1. monoclinic VAlLa2O6 in P21/c, #14: r2SCAN+U magnetic moment 0.00 μ_B/atom
2. cubic AlScF6 in Fm-3m, #225: DFT-HSE06 magnetic moment 0.00 μ_B/atom
3. monoclinic Cr2MgO7 in C2, #5: DFT-PBE magnetic moment 0.00 μ_B/atom
4. rhombohedral ordered KI0.5Br0.5 in R-3m, #166: DFT-PBE magnetic moment 0.00 μ_B/atom
5. monoclinic BeZnPN3 in Cc, #9: DFT-r2SCAN magnetic moment 0.00 μ_B/atom
6. orthorhombic Fe2Ag7O2Cl9 in Immm, #71: r2SCAN+U+rVV10 magnetic moment 0.00 μ_B/atom
7. Ti2Co3Al in P63/mmc: DFT-r2SCAN magnetic moment 0.27 μ_B/atom
8. tetragonal ZrLa2O2N2 in I4/mmm, #139: DFT-r2SCAN magnetic moment 0.00 μ_B/atom
9. trigonal IrNa2C2 in P-3m1, #164: DFT-r2SCAN magnetic moment 0.00 μ_B/atom
10. monoclinic Gd4B3C4 in P2/m, #10: DFT-r2SCAN magnetic moment 2.56 μ_B/atom
11. orthorhombic ordered Cs0.5Rb0.5Cl in Pmma, #51: r2SCAN+rVV10 magnetic moment 0.00 μ_B/atom
12. monoclinic LuOF in P21/c, #14: DFT-r2SCAN magnetic moment 0.00 μ_B/atom
13. trigonal CrMnKSe2 in P3m1, #156: DFT-r2SCAN magnetic moment 0.00 μ_B/atom
14. rhombohedral Ni6Mg3SiB2 in R-3m, #166: DFT-r2SCAN magnetic moment 0.00 μ_B/atom
15. CsRbSc2I6 in P63/mmc: r2SCAN+rVV10 magnetic moment 0.00 μ_B/atom
16. Mg2HfTiO6 in R3: DFT-PBE magnetic moment 0.00 μ_B/atom
17. orthorhombic AlCo2O4 in Imma, #74: r2SCAN+U magnetic moment 0.00 μ_B/atom
18. monoclinic V2AlGaO8 in C2, #5: DFT-r2SCAN magnetic moment 0.00 μ_B/atom
19. monoclinic Cs2SbBrCl4 in Cm, #8: r2SCAN+rVV10 magnetic moment 0.00 μ_B/atom
20. trigonal ZrNa2Cl6 in P-31m, #162: HSE06+D3 magnetic moment 0.00 μ_B/atom
21. orthorhombic Ru2GdSiC in Cmcm, #63: DFT-PBE magnetic moment 0.00 μ_B/atom
22. Mg2Ni12P7 in P-6: DFT-r2SCAN magnetic moment 0.00 μ_B/atom
23. orthorhombic ReVB3 in Cmcm, #63: DFT-PBE magnetic moment 0.00 μ_B/atom
24. monoclinic RhGeS in P21/c, #14: DFT-PBE magnetic moment 0.00 μ_B/atom
25. orthorhombic BiLu2O2F5 in Imm2, #44: DFT-HSE06 magnetic moment 0.00 μ_B/atom
26. TiCo4P in R3m: DFT-PBE magnetic moment 0.48 μ_B/atom
27. hexagonal LuBaRbF6 in P-6, #174: DFT-PBEsol magnetic moment 0.00 μ_B/atom
28. Th3P4-type Pa3As4: DFT-r2SCAN magnetic moment 0.41 μ_B/atom
29. CsLiSnAs2 in I-4m2: r2SCAN+rVV10 magnetic moment 0.00 μ_B/atom
30. tetragonal MnNiLa2O6 in I4/m, #87: r2SCAN+U magnetic moment 0.50 μ_B/atom; vs measured: MnNiLa2O6 (cation-ordered double perovskite, P21/c): saturation moment per atom 0.45 μB (powder, 5 K, magnetometry)
31. cubic CuLi2Si in F-43m, #216: DFT-PBE magnetic moment 0.00 μ_B/atom
32. SrSnP in P4/nmm: DFT-PBE magnetic moment 0.00 μ_B/atom